Simulation summary

Crystal & Space group & System & Method & Remark & Result & experiment \\
\hline
AlGaN$_2$ & No. 156 & ε$_{biax}$ = -1% in the (0001) plane & GW (G₀W₀@PBE) & - & computed band gap 4.35 eV & - \\
Ni$_4$O$_8$SnTi & No. 216 & - & MACE-MPA-0 (machine-learned potential) & not the ground state & lowest optical phonon at the zone centre (negative if imaginary) 121.0 cm⁻¹ & - \\
In$_3$Sb & No. 25 & ε$_{biax}$ = -2.4% in the (100) plane & LDA & - & volume 24.5 Å³/atom & - \\
MgHgCl4 & - & sheet & PBE & - & formation energy -1.22 eV/atom & - \\
Ag$_2$In$_4$LiNaS$_8$ & No. 5 & ε$_{biax}$ = +4.5% in the (001) plane & r2SCAN & - & computed smallest direct gap 1.427 eV & - \\
C$_2$MoSi & No. 115 & - & PBE & - & density 5.179 g/cm³; mean distance to the nearest neighbour 1.949 Å; lattice constant a 3.143 Å; lattice constant c 4.805 Å; mean distance from the Mo site to its 4 nearest neighbours 2.041 Å & - \\
InO$_6$ScZn$_3$ & No. 160 & - & MACE-MPA-0 (machine-learned potential) & - & volume 12.9 Å³/atom & - \\
Ba$_2$O$_6$RuV & No. 123 & - & r2SCAN & doubtful: it includes the strain energy of another functional's geometry & formation energy -2.50 eV/atom & - \\
Br$_6$Cs$_2$PbV & No. 225 & - & PBEsol & - & magnetic moment 0.30 μB/atom & - \\
WAlN2 & P3m1 & +1.5% biaxial strain in the (0001) plane & r2SCAN & - & density of states within about 0.2 eV of the Fermi level 0.690 states/eV per atom; mean Fermi velocity 2.322 10⁵ m/s & - \\
AlBaBr$_2$GaO$_3$ & No. 190 & - & AM05 & doubtful: it includes the strain energy of another functional's geometry & formation energy -2.08 eV/atom & - \\
GeSi$_3$ & No. 42 & uniaxially strained by -1% along [001] & PBEsol & - & lattice constant a 3.890 Å; lattice constant b 9.499 Å; lattice constant c 9.470 Å; density 2.978 g/cm³; mean distance to the nearest neighbour 2.363 Å; shortest distance from Ge to its first shell of neighbours 2.383 Å & - \\
CoI$_4$K$_2$ & No. 11 & - & PBEsol & - & magnetic moment 0.43 μB/atom & - \\
NiO & No. 225 & ε$_{biax}$ = +1.5% in the (001) plane & HSE06 & not the ground state & largest spin moment on one atom 1.738 μB & unstrained NiO (rhombohedrally distorted rocksalt, antiferromagnetic, Fm-3m): ordered moment = 1.9 μB (for Ni, 7.7 K, neutron powder diffraction) \\
α-Li$_3$N & - & ε$_{biax}$ = -3% in the (10-10) plane & PW91 & - & computed band gap 1.14 eV & unstrained Li3N (hexagonal alpha-Li3N, P6/mmm): band gap = 2.18 eV (single crystal, optical measurement) \\
BiLiMg & No. 129 & - & PBEsol & - & formation energy -0.40 eV/atom & - \\
Cl$_6$K$_2$W & No. 225 & - & LDA & - & density 3.784 g/cm³; mean distance to the nearest neighbour 2.560 Å; lattice constant a 9.410 Å; mean distance from the W site to its 6 nearest neighbours 2.341 Å & a = 9.88 Å (K2PtCl6 type) \\
Ag$_3$AsSe$_4$ & No. 121 & - & PET-OMat-S (machine-learned potential) & - & elastic constant C44 17.40 GPa & - \\
SSe$_3$Zr$_2$ & No. 156 & - & rev-vdW-DF2 & - & lowest optical phonon at the zone centre (negative if imaginary) 28.25 cm⁻¹ & - \\
MgS$_4$Zn$_3$ & No. 156 & - & r²SCAN+D3(BJ) & - & lowest optical phonon at the zone centre (negative if imaginary) 52.82 cm⁻¹ & - \\
Cd$_2$HgS$_2$Se & No. 156 & cell parameters taken from HgZn$_2$S$_2$Se & LDA & - & computed smallest direct gap 0.252 eV & - \\
CdMg$_3$O$_8$Zn$_4$ & No. 6 & uniaxially strained by +1% along [001] & PBE+D4 & - & hole mass (harmonic mean over directions) 0.676 m_e & - \\
GaAlNAs & R3m & -0.5% uniaxial strain along [0001] & PBE & - & lattice constant a 3.553 Å; lattice constant c 18.16 Å; density 4.658 g/cm³; mean distance to the nearest neighbour 2.108 Å; shortest distance from Ga to its first shell of neighbours 1.992 Å; longest distance from Ga to its first shell of neighbours 1.992 Å & - \\
I$_2$PPbY & No. 187 & - & rVV10 & - & formation energy -0.71 eV/atom & - \\